First-principles data

orthorhombic LiGaTeS in I212121 / HSE06 / theoretical energy gap 3.01 eV
cubic AuCd3 in Pm-3m / r2SCAN / ρ_calc 11.24 g/cm3 / energy above the convex hull of competing phases 62 meV/atom / energy of cohesion 1.76 eV/atom / density of states at the Fermi energy 0.29 per eV per atom; vs experimental value: AuCd3 (Cu3P type, P63cm): density = 10.88 g/cm³ (X-ray density, X-ray diffraction)
orthorhombic MnAl2O4 (manganese aluminum oxide) in Imma, (001) facet / r2SCAN (remark: may be polar) / E_surf 1.61 J/m²
AcHgTl in P63mc / PBEsol / bulk modulus 55 GPa
tetragonal KLiTe in P4/nmm, temperature: 300, mass of: Li, mass: 39.1 / Boltzmann equation in r²SCAN, with Li's mass set to 39.1 / coherence fraction κC/(κP + κC) at room temperature from r2SCAN BTE calculations with one element's mass modified 5.47 % / r2SCAN BTE 4ph share of heat-carrying phonon scattering at room temperature with mass substitution on one element 13.5 % / phonon MFP at 50% κL accumulation at room temperature from the r2SCAN BTE with the atomic mass of one element modified 9.8 nm / r2SCAN phonon thermal conductivity in the a direction at room temperature from Boltzmann transport theory with one element's mass artificially altered 1.91 W/mK / phonon thermal conductivity along the b axis at room temperature from r²SCAN Boltzmann transport calculations with the mass of one atomic species modified 1.91 W/mK / r²SCAN Boltzmann transport lattice thermal conductivity κ_lat along c at room temperature with an artificial mass for one element 1.14 W/mK
GdRhTe in Pnma / r2SCAN / enthalpy of formation -1.10 eV/atom
Sr2PdCu in P21/m / r2SCAN / modulus of rigidity (G) 19 GPa / Young's modulus of elasticity 48 GPa
Li2AuIn in F-43m / r2SCAN / volume 17.0 Å³/atom; vs experimental value: volume = 16.90 Å³/atom (diffraction)